DFT (PBEsol) predicts that baddeleyite-type TiO2 [P21/c] has a mean atomic volume of 9.5 Å^3/atom. Experiment gives TiO2 (P21/c) a volume of 8.68 Å³/atom (diffraction).
DFT (PBEsol) predicts that Pd [Fm-3m] has a mean atomic volume of 14.5 Å^3/atom. As measured, it has a volume of 14.75 Å³/atom (diffraction).
optB88-vdW gives HfSSe [P3m1] (+1.5% strain applied along the [0001] axis) a mean atomic volume of 24.3 Å^3/atom.
PET-OMAD-S (machine-learned potential) gives tantalum niobium antimonide (TaNbSb2) [P1] (P1 ordered phase, 56% dissimilar pairs) a mean atomic volume of 20.7 Å^3/atom.
DFT (PBEsol) gives Li4CuInSn2 intermetallic [R-3m] a mean atomic volume of 17.0 Å^3/atom.
DFT (PBEsol) gives hafnium zirconium oxide (Hf3ZrO8) [P-42m] (biaxial ε_∥ = -3.6%, (001) plane) a mean atomic volume of 10.3 Å^3/atom.
DFT (PBEsol) predicts that hafnium niobium nitride (Hf2Nb3N5) [R-3m] has a mean atomic volume of 10.9 Å^3/atom.
DFT (PBEsol) gives scandium indium nitride (Sc3InN4) [Cmmm] a mean atomic volume of 11.6 Å^3/atom.